First-principles data

r²SCAN gives PbMg3TeSSe2 (Cm) an atomic volume of 29.1 A^3/atom.
PBEsol gives Al4P2AsSb (Amm2) (biaxial ε_∥ = +0.75%, (001) plane) an atomic volume of 23.2 A^3/atom.
PBEsol predicts that K2TlCl3 (Immm) (biaxial ε_∥ = +1.5%, (100) plane) has an atomic volume of 31.4 A^3/atom.
r²SCAN predicts that Ta4Nb2Mo (Cmmm) has an atomic volume of 18.1 A^3/atom.
LAK gives Pt5Pd (P4/mmm) an atomic volume of 16.1 A^3/atom.
HSE06 gives LaCo2Si (R-3m) an atomic volume of 16.8 A^3/atom.
r²SCAN predicts that RbAgZnSe2 (Cmme) has an atomic volume of 28.0 A^3/atom.
r²SCAN predicts that Ti2RuCu (Fm-3m) has an atomic volume of 14.4 A^3/atom.
Experiment gives In2O3 (R-3c) a volume of 12.61 Å³/atom (diffraction). PBEsol gives In2O3 (C2/m) an atomic volume of 13.2 A^3/atom.
r2SCAN+D3(BJ) predicts that TiGa2 (Cmmm) (remark: doubtful: the cells may differ in a second way, such as a distortion that only some of them made, so their differences needn't come from the stated change) has an atomic volume of 15.3 A^3/atom.
When unstrained AlCu (C2/m) is measured, the volume is 14.03 Å³/atom (diffraction). TM predicts that AlCu (P6/mmm) (uniaxial strain ε = +2.4% along [1-100]) has an atomic volume of 14.8 A^3/atom.
HSE06 predicts that TaRuNiZn (F-43m) has an atomic volume of 13.8 A^3/atom.
r2SCAN+D3(BJ) gives Hf2TiSnSe8 (C2/m) an atomic volume of 24.8 A^3/atom.
HSE06 predicts that MgHgSn2As3P (P1) has an atomic volume of 27.2 A^3/atom.
HSE06 predicts that BaZn2GaSn (I4mm) has an atomic volume of 24.2 A^3/atom.
HSE06 predicts that Pb2Si2CGe3 (Cm) has an atomic volume of 22.7 A^3/atom.
r²SCAN gives SnGe3S2Se2 (R3m) (remark: doubtful: it relaxed to a cell whose proportions differ from the given one's by over 8%) an atomic volume of 23.7 A^3/atom.
PBEsol gives MoSe3 (P21/c) an atomic volume of 21.9 A^3/atom.
Experiment gives CdTe (F-43m) a volume of 34.01 Å³/atom (diffraction). LDA gives CdTe (R3m) an atomic volume of 33.6 A^3/atom.
PBEsol gives Li2H4O2BrI (Pmm2) an atomic volume of 13.7 A^3/atom.
MACE-MPA-0 (machine-learned potential) predicts that In2AlGaB2N6 (P1) has an atomic volume of 11.3 A^3/atom.
PET-MAD-S 1.6 (machine-learned potential) gives La2AgAl7 (P-4m2) an atomic volume of 21.0 A^3/atom.
EAM (force field) gives PtAl7 (Fmmm) an atomic volume of 15.7 A^3/atom.
HSE06 gives PdAg5 (Cmmm) an atomic volume of 17.2 A^3/atom.
r2SCAN0+SOC gives CdHg3SSeTe2 (Cm) an atomic volume of 30.4 A^3/atom.
PBEsol gives TiVSn2O8 (Immm) an atomic volume of 11.1 A^3/atom.
r2SCAN+rVV10 predicts that MoSnSSe3 (P3m1) (under 1.5 GPa) has an atomic volume of 21.8 A^3/atom.
PBEsol gives HfNiSi2 (Pmn21) an atomic volume of 13.8 A^3/atom.
PET-OMat-S (machine-learned potential) gives In2GaPSb2 (P-4m2) an atomic volume of 30.9 A^3/atom.
r²SCAN predicts that PbWF6 (Fm-3m) has an atomic volume of 21.6 A^3/atom.
optB86b-vdW gives Ca2Pt3Rh (R-3m) an atomic volume of 18.3 A^3/atom.
PBEsol predicts that ZrTi2O (Cmmm) has an atomic volume of 14.4 A^3/atom.